Compound & Symmetry & System & measured & Theory & Remark & Result \\
\hline
actinium gallium oxide (AcGaO$_3$) & Pm$\bar{3}$m & gap: HSE06, wavelength: 365, thickness: 500 & - & an independent-particle absorption spectrum (r2SCAN, shifted to HSE06's gap) & - & calculated height of the onset of absorption above the band gap 0.12 eV; refractive index at 365 nm 2.12; birefringence at 365 nm 0.000 \\
magnesium diboride & I4$_1$/amd & - & - & G0W0 from r2SCAN & - & lifetime of electrons at 2 eV by G0W0 6.0 fs; inelastic mean free path of electrons at 2 eV by G0W0 5.7 nm; inelastic mean free path of electrons at 5 eV by G0W0 2.3 nm; lifetime of holes at 2 eV by G0W0 6.8 fs; inelastic mean free path of holes at 2 eV by G0W0 5.2 nm \\
B1 magnesia & - & - & thermal conductivity = 34.3 W/(m K) (ceramic, 293 K, 3-7% porosity), thermal conductivity = 60 W/(m K) (295 K) & r2SCAN+U+rVV10 & - & lattice thermal conductivity along a at 300 K by the Boltzmann equation in r2SCAN+U 62.62 W/(m K); lattice thermal conductivity along b at 300 K by the Boltzmann equation in r2SCAN+U 62.62 W/(m K); lattice thermal conductivity along c at 300 K by the Boltzmann equation in r2SCAN+U 62.62 W/(m K); share of the heat-carrying phonons' scattering that is by four-phonon collisions at 300 K by the Boltzmann equation in r2SCAN+U 9.9 %; free path beyond which half of the heat is carried at 300 K by the Boltzmann equation in r2SCAN+U 44.7 nm; mean lattice thermal conductivity with one isotope of each element at 300 K by the Boltzmann equation in r2SCAN+U 72.27 W/(m K) \\
zinc-blende indium(III) arsenide & - & - & electron mass = 0.023 m_e (bulk) & HSE06 with spin-orbit coupling where it matters, over all directions & - & electron effective mass 0.03 m_e \\
Au3TiTe4 & P-43m & (111) surface & - & r2SCAN+rVV10 & - & surface energy 0.49 J/m2 \\
scandium indium sulfide (ScInS$_3$) & R3c & - & - & r2SCAN+rVV10 & - & shear modulus 33 GPa; Young's modulus 88 GPa \\
y-yttrium pyrosilicate & - & - & - & ensemble Monte Carlo (on r2SCAN's valleys corrected by HSE06) & - & mean velocity of electrons over their first 50 nm at 300 kV/cm 1.09 10⁷ cm/s; drift velocity of electrons at 300 kV/cm 1.12 10⁷ cm/s \\
ordered CdTe$_{0.5}$S$_{0.5}$ & I$\bar{4}$2d & - & - & r2SCAN+rVV10 & - & shear modulus 15 GPa; Young's modulus 41 GPa \\
chalcopyrite CaGeN$_2$ & - & - & - & DFT-r2SCAN & - & volume 13.1 Å³/atom \\
tantalum silicide (Ta$_3$Si$_2$) & P4/mbm & - & - & vdW-DF-cx & - & magnetic moment 0.00 μB/atom \\
pyrochlore Mn$_2$Lu$_2$O$_7$ & - & - & - & Boltzmann equation in r2SCAN+U & - & share of the lattice thermal conductivity that is tunnelling between modes at 300 K by the Boltzmann equation in r2SCAN+U 13.27 %; mean width of the phonons, as a share of their frequency, at 300 K by the Boltzmann equation in r2SCAN+U 3.00 % \\
Th3IrSe2 & Immm & - & - & DFT-r2SCAN & - & density 10.69 g/cm³; energy above competing phases 7 meV/atom; cohesive energy 6.59 eV/atom; states at Fermi level 0.74 per eV per atom \\
TiV3 & P4/nmm & - & - & DFT-r2SCAN & - & volume 14.7 Å³/atom \\
Ta-Ni-Cu compound Ta$_2$Ni$_9$Cu & C2/m & (001) surface, spin polarization neglected & - & DFT-r2SCAN & - & surface energy 2.15 J/m2 \\
cesium molybdenum nitride (Cs$_3$Mo$_2$N$_5$) & I4$_1$ & - & - & DFT-r2SCAN & - & volume 23.0 Å³/atom \\
barium bismuth oxide (BaBi$_2$O$_6$) & P$\bar{3}$1m & - & - & r2SCANh & - & formation energy -1.46 eV/atom \\
LuGaO3 & P63cm & - & - & DFT-r2SCAN & - & volume 11.8 Å³/atom \\
Ca2Si2As3P & C2 & - & - & r2SCANh & without LO-TO splitting & highest zone-center phonon 488 cm-1 \\
CoCuO$_2$ delafossite & - & - & - & DFT-r2SCAN & - & lattice thermal conductivity in its best direction at 300 K by the Boltzmann equation in r2SCAN 109.96 W/(m K) \\
holmium molybdenum carbide (Ho$_2$Mo$_2$C$_3$) & C2/m & - & - & DFT-r2SCAN & 4f moments left out & magnetic moment 0.00 μB/atom \\
strontium magnesium antimonide (SrMg$_5$Sb$_4$) & P$\bar{3}$m1 & - & - & DFT-HSE06 & - & calculated band gap 0.87 eV \\
Nb-W compound Nb$_5$W$_3$ & P4/mmm & - & - & Ziman's formula (on r2SCAN's electron-phonon coupling, with PBEsol's spin-orbit correction) & - & rise of the phonon-limited resistivity with temperature at 300 K in r2SCAN, with any correction for spin-orbit coupling 0.366 % per K \\
Hf2Zr3N4 & P-3m1 & - & - & DFT-r2SCAN & - & volume 13.2 Å³/atom \\
tolovkite (IrSbS) & P2$_1$3 & - & IrSbS (Pca21): volume = 18.23 Å³/atom (diffraction) & DFT-r2SCAN & - & volume 18.7 Å³/atom \\
ZnTbSbO & P4/nmm & - & - & DFT-HSE06 & 4f levels left out & calculated least direct gap 1.15 eV \\
C15 ZrZn2 & Fd-3m & (311) surface & - & DFT-r2SCAN & - & surface energy 1.70 J/m2 \\
hafnium zirconium antimonide (Hf$_2$ZrSb) & Cmcm & - & - & the Boltzmann equation for a metal (on r2SCAN's electron-phonon coupling, with PBEsol's spin-orbit correction) & - & mean free path of electrons at 300 K in r2SCAN, with any correction for spin-orbit coupling 2.8 nm; phonon-limited resistivity at 300 K 60.60 μΩ cm; resistivity at 300 K of a square wire 8 nm wide in r2SCAN, with any correction for spin-orbit coupling 53.4 μΩ cm; Drude lifetime of the electrons at 300 K in r2SCAN, with any correction for spin-orbit coupling 6.4 fs; ratio of the highest to the lowest resistivity by direction in r2SCAN, with any correction for spin-orbit coupling 2.96; phonon-limited resistivity at 300 K along the best direction in r2SCAN, with any correction for spin-orbit coupling 42.69 μΩ cm \\
GaHgSbTe & R3m & temperature: 300 & - & Boltzmann equation in the hybrid HSE06 & - & mean lattice thermal conductivity at 300 K by the Boltzmann equation in HSE06 2.70 W/(m K); lattice thermal conductivity in its worst direction at 300 K by the Boltzmann equation in HSE06 1.95 W/(m K); ratio of the best direction's lattice thermal conductivity to the worst's at 300 K by the Boltzmann equation in HSE06 1.58; mean width of the phonons, as a share of their frequency, at 300 K by the Boltzmann equation in HSE06 3.03 % \\
Mg-Pd-Ga compound Mg$_2$Pd$_2$Ga & C2/c & - & - & DFT-r2SCAN & - & formation energy -0.61 eV/atom \\
K3As & P63/mmc & - & - & phonons at Γ and the response to a field (r2SCAN+rVV10) & - & static permittivity, as AMSET was given it 11.8; polar phonon's effective energy 15 meV \\
Ba-Pt compound Ba$_2$Pt$_3$ & Cmce & - & - & DFT-r2SCAN & - & magnetic moment 0.00 μB/atom \\
magnesium aluminum oxide spinel & Fd$\bar{3}$m & - & - & DD-r2SCANH & - & excess of the least direct gap over the band gap by DD-r2SCANH 0.01 eV \\